Task: estimate the PET-OMAD-S (machine-learned potential) result for TiNbAlC [P$\bar{3}$m1, trigonal] (+3.6% uniaxial strain along [0001]).
Answer: cell volume per atom 14.3 A^3/atom

Q: What does LAK give for HfRhSi [P-62m]?
A: The cell volume per atom is 16.0 A^3/atom.

Q: What does PET-OMat-S (machine-learned potential) give for Hf$_2$Si$_3$C$_5$ [R3m, rhombohedral] (+1% biaxial strain in the (0001) plane)?
A: The cell volume per atom is 12.9 A^3/atom.

Task: estimate the PBE+U result for Ba2FeGaF9 [P21].
Answer: cell volume per atom 15.6 A^3/atom

Q: What does DFT-PBE give for CoIr$_3$Si$_4$ [Pm, monoclinic]?
A: The cell volume per atom is 13.7 A^3/atom.

Q: What does DFT-PBEsol give for L10 NiFe?
A: The cell volume per atom is 10.9 A^3/atom.
In the lab, it shows a volume of 11.49 Å³/atom (diffraction).

Task: estimate the DFT-PBEsol result for alpha-elemental chromium.
Answer: cell volume per atom 11.1 A^3/atom
When it is measured, the volume is 11.99 Å³/atom (diffraction).

Q: What does MACE-MPA-0 (machine-learned potential) give for HfTi$_3$Se$_5$O$_3$ [Pmm2, orthorhombic] (at 9 GPa)?
A: The cell volume per atom is 17.6 A^3/atom.

Task: estimate the DFT (LDA) result for ScInSi$_2$O$_7$ [C2, monoclinic] (+2% uniaxial strain along [010]).
Answer: cell volume per atom 11.5 A^3/atom

Task: estimate the DFT (LDA) result for BiSbSe$_3$ [Pnma, orthorhombic] (-2% uniaxial strain along [010]).
Answer: cell volume per atom 26.4 A^3/atom

Task: estimate the DFT-r2SCAN result for WMoN$_2$ [Cc, monoclinic] (+1% biaxial strain in the (010) plane).
Answer: cell volume per atom 10.3 A^3/atom

Task: estimate the Stillinger-Weber (force field) result for CdHgZn$_3$Te$_5$ [Cm, monoclinic].
Answer: cell volume per atom 30.4 A^3/atom

Q: What does PBE+D3(BJ) give for HfSSe [P3m1, trigonal] (remark: doubtful)?
A: The cell volume per atom is 23.0 A^3/atom.

Q: What does PBE+D3(BJ) give for SnGeS$_2$Se$_2$ [Pm, monoclinic] (+2.4% uniaxial strain along [001])?
A: The cell volume per atom is 22.6 A^3/atom.

Task: estimate the PET-MAD-S 1.6 (machine-learned potential) result for B$_7$N$_4$P$_3$ [R3m, rhombohedral].
Answer: cell volume per atom 8.3 A^3/atom

Task: estimate the EAM (force field) result for FeCo6Pt7 [P4/mmm] (at 10 GPa).
Answer: cell volume per atom 12.3 A^3/atom

Q: What does PBE+U give for RbKCrF$_6$ [P6$_3$mc, hexagonal]?
A: The cell volume per atom is 16.8 A^3/atom.

Q: What does DFT-PBEsol give for NbMoN$_2$ [P$\bar{3}$m1, trigonal]?
A: The cell volume per atom is 10.1 A^3/atom.

Q: What does DFT-PBE give for fluorite-type tin(IV) oxide [Fm$\bar{3}$m, cubic]?
A: The cell volume per atom is 11.7 A^3/atom.
Experimentally, SnO2 (P42/mnm) has a volume of 11.97 Å³/atom (diffraction).

Q: What does DFT-PBE give for hcp metallic silver?
A: The cell volume per atom is 18.1 A^3/atom.
When it is measured, the volume is 17.81 Å³/atom (diffraction).

Q: What does DFT-r2SCAN give for Pd$_2$PSb$_2$I [P2$_1$, monoclinic]?
A: The cell volume per atom is 22.5 A^3/atom.

Task: estimate the PET-MAD-S 1.6 (machine-learned potential) result for Zr$_3$Si$_3$N$_8$ [P$\bar{6}$, hexagonal].
Answer: cell volume per atom 13.5 A^3/atom

Q: What does DFT (LDA) give for lithium metagallate (LiGaO$_2$) [P4/mmm, tetragonal]?
A: The cell volume per atom is 8.2 A^3/atom.
Experimentally, LiGaO2 (Pna21) has a volume of 10.75 Å³/atom (diffraction).

Task: estimate the DFT-PBEsol result for Ta$_2$W$_2$Ge$_3$Si$_5$ [Pm, monoclinic] (+2.4% uniaxial strain along [001]).
Answer: cell volume per atom 14.7 A^3/atom